Simulation summary

HSE03 predicts that a freestanding sheet of brucite-type H2NiO2 (1 layer thick) has a largest local magnetic moment (spin contribution) of 1.723 μB.
PBE gives the FeNiB2 (010) surface in Amm2, orthorhombic (8.4 Å thick) a density of states within about 0.2 eV of the Fermi energy of 0.544 states/eV per atom, a spin polarization P close to the Fermi level of -22.60 % and a largest local magnetic moment (spin contribution) of 1.706 μB.
PBE predicts that SnGeBi2Sb2Te8 in P2, monoclinic has a V/N of 35.0 Å³ per atom.
PW91 gives Ga2Al2P3N in I-42m, tetragonal (remark: doubtful: it includes the strain energy of another functional's geometry) a formation energy per atom of -0.55 eV atom⁻¹.
PET-OMat-S (machine-learned potential) gives the NaBiS2 (11-20) surface in R-3m, rhombohedral (4.1 Å thick) a surface energy of 0.24 J/m2.
optB88-vdW predicts that a freestanding sheet of PbSe in Cmcm, orthorhombic (number of layers: 4) has a computed energy gap of 1.03 eV. In experiments on bulk PbSe (Fm-3m), the band gap is 0.26 eV (295 K, optical absorption edge).
MACE-MPA-0 (machine-learned potential) gives the TaNbAsP (010) surface in Imm2, orthorhombic (5.1 Å thick) a surface energy of 2.25 J/m2.
PBEsol+D3 predicts that the wurtzite InN (11-20) surface (9.0 Å thick) has a surface energy of 1.64 J/m2.
SevenNet-l3i5 (machine-learned potential) gives Fe2CoPd in P4/mmm, tetragonal (remark: doubtful: it relaxed to a cell whose proportions differ from the given one's by over 8%) a second-order elastic constant C44 of 97.99 GPa.
r2SCAN+D3(BJ) gives a sheet of InGaSe2 in Cm (4 layers) (remark: doubtful) an EA of 3.93 eV.
LDA gives the Al2Cu (001) surface in P2/m, monoclinic (19.7 Å thick) an electron work function of 4.48 eV.
PBEsol gives a Te substitutional on Br in Ru2PS2Br in P2_1, monoclinic (substituted fraction x = 1/4) (remark: doubtful: it includes the strain energy of another functional's geometry) a ΔE_sub of 0.35 eV.
PET-MAD-S 1.6 (machine-learned potential) predicts that the (001) surface of CuAu2 in C2/c (4.6 Å film) has a surface energy of 0.96 J/m2.
PBE gives the LaCuOTe (100) surface in P4/nmm, tetragonal (4.2 Å thick) an E_vac − E_VBM of 3.59 eV.
SevenNet-l3i5 (machine-learned potential) gives the Ca6AuMg (100) surface in C2/m, monoclinic (17.7 Å thick) a surface energy of 0.23 J/m2.
r²SCAN predicts that Nb2AsP in Imm2, orthorhombic has an a-axis lattice constant of 3.377 Å, a unit cell dimension b of 3.419 Å and a unit cell dimension c of 11.62 Å.
PBE gives the Au2O3 (010) surface in Fdd2, orthorhombic (6.5 Å thick) an average nearest-neighbor distance of 1.982 Å, a slab thickness d between the centres of the outermost atoms of 5.243 Å and a minimum interatomic distance of 1.960 Å.
PBEsol predicts that the zinc-blende SiGe (110) surface (slab thickness 5.9 Å, H-passivated) has a computed energy gap of 1.44 eV. Experiment gives Si0.5Ge0.5 (alloy, amorphous) an optical gap of 1.45 eV (film, hydrogenated a-Si,Ge:H, about 50 at.% Ge, glow discharge, Tauc plot).
HSE06 gives a freestanding sheet of Hf3SnS6Se2 an E_vac − E_VBM of 6.76 eV.
PBEsol predicts that BaSrHf2O6 in Amm2, orthorhombic has a density of 8.028 g/cc, an average nearest-neighbor distance of 2.198 Å, an a-axis lattice constant of 4.148 Å, a unit cell dimension b of 8.197 Å, a unit cell dimension c of 8.247 Å and a mean separation ⟨d⟩ between hafnium and its 6 closest neighbors of 2.075 Å.
PBEsol predicts that the (110) surface of NbRu2Al in Fm-3m (8.7 Å film) has a density of states within about 0.2 eV of the Fermi energy of 0.578 states/eV per atom.
PBE predicts that the MgO (110) surface in Fm-3m, cubic (8.9 Å thick) has an EA of 2.54 eV. Experiment gives MgO (Fm-3m) an electron affinity of 1 eV.
HSE06@PBE gives the antifluorite Rb2S (111) surface in Fm-3m, cubic (18.1 Å thick) an EA of 0.96 eV.
MACE-MPA-0 (machine-learned potential) gives cubic Li2S a V/N of 15.7 Å³ per atom. Measurements on it find a volume of 15.62 Å³/atom (diffraction).